## Fe4SnSi3 (space group R3)
DFT-PBE results
E_form: -0.22 eV/atom

## 15R-SiC (space group R3m), +1% biaxial strain in the (0001) plane
MEAM (force field) results
cell volume per atom: 10.5 Å^3/atom
observed: unstrained SiC (P3m1): volume 10.35 Å³/atom (diffraction)

## Au2Cu2In3Sn (space group Pmm2, No. 25), (001) biaxial strain, ε = +1%
optB88-vdW results
theoretical energy gap: 0.00 eV

## β-Si3N4 (space group P6_3/m, No. 176), (0001) biaxial strain, ε = -0.8%
DFT (r2SCAN) results
low-frequency dielectric constant: 7.7
observed: unstrained Si3N4 (P63/m): static permittivity 7.9 (ceramic, hot-pressed, at 10 GHz)

## BPO4 (space group I222), +3% uniaxial strain along [100]
HSE06@PBE results
theoretical smallest valence-to-conduction band gap at the same k-point: 8.049 eV

## ZrS2 (space group P2_1/c, No. 14), under uniaxial strain of +0.75% in the [001] direction
GFN1-xTB (tight binding) results
remark: doubtful
electron effective mass: 3.37 mₑ

## argutite (GeO2)
MACE-MPA-0 (machine-learned potential) results
cell volume per atom: 9.7 Å^3/atom
observed: volume 9.22 Å³/atom (diffraction)

## Ga2AlAs3 (space group Imm2), +1.6% biaxial strain in the (001) plane, other dimensions held
DFT-PBEsol results
remark: without LO-TO splitting
top zone-centre optical mode: 341 cm^-1

## Ge7Si (space group Pmm2), -3% biaxial strain in the (100) plane
DFT (LDA) results
remark: without LO-TO splitting
top zone-centre optical mode: 410 cm^-1

## Li6CdO4 (space group P4_2/nmc, No. 137), keeping the Li6ZnO4 lattice
DFT-PBE results
remark: doubtful
hole effective mass (harmonic mean over directions): 1.764 mₑ

## In3GaAl2N6 (space group P3m1), -1% uniaxial strain along [0001]
MACE-MPA-0+D3(BJ) (machine-learned potential) results
cell volume per atom: 13.1 Å^3/atom

## TiNb4Ru5 (space group P4/mmm, No. 123)
DFT-PBEsol results
theoretical energy gap: 0.00 eV